{"compound": "Ge3Si3N8", "space_group": "Pm", "system": "-0.8% biaxial strain in the (010) plane", "method": "GGA-PBEsol", "direction-averaged hole mass m_h (harmonic mean) [mₑ]": 1.198, "strain energy per atom [meV atom⁻¹]": 2.284, "mean biaxial stress (tension positive) [GPa]": -3.846}
{"compound": "SrHfO3", "space_group": "P4mm", "observed": "SrHfO3 (Pnma): band gap = 6.1 eV (film, spectroscopic ellipsometry)", "method": "GW (G₀W₀@LDA)", "calculated lowest direct bandgap [eV]": 6.134}
{"compound": "Co3Y2Ge5", "space_group": "C2/c", "method": "GGA-PBE", "formation enthalpy [eV atom⁻¹]": -0.59}
{"compound": "Bi3SbSe6", "system": "free-standing 2D crystal", "method": "PBEsol+D3(BJ)", "formation enthalpy [eV atom⁻¹]": -0.23}
{"compound": "Co9MoTaTi", "space_group": "P4mm", "method": "EAM (force field)", "cell volume per atom [Å³/atom]": 12.4}
{"compound": "HfZr4CN4", "space_group": "Imm2", "system": "+2.25% shear strain between [100] and [001]", "method": "MS2", "DOS within ~0.2 eV of E_F [states/eV per atom]": 0.303}
{"compound": "Ge2SiN4", "space_group": "Pm", "method": "GGA-PBEsol", "remark": "doubtful", "direction-averaged hole mass m_h (harmonic mean) [mₑ]": 5.188}
{"compound": "BiSbTe3", "system": "free-standing 2D crystal, in-plane uniaxial ε = +0.75%, ⊥ shortest lattice translation", "method": "GGA-PBEsol", "lattice parameter along the a axis [Å]": 4.269, "lattice parameter b [Å]": 7.494, "average nearest-neighbor distance [Å]": 3.020, "height difference Δz between the highest and lowest atoms [Å]": 7.436, "shortest Te–neighbor distance in the first coordination shell [Å]": 2.958, "distance from Te to its farthest first-shell neighbor [Å]": 3.202}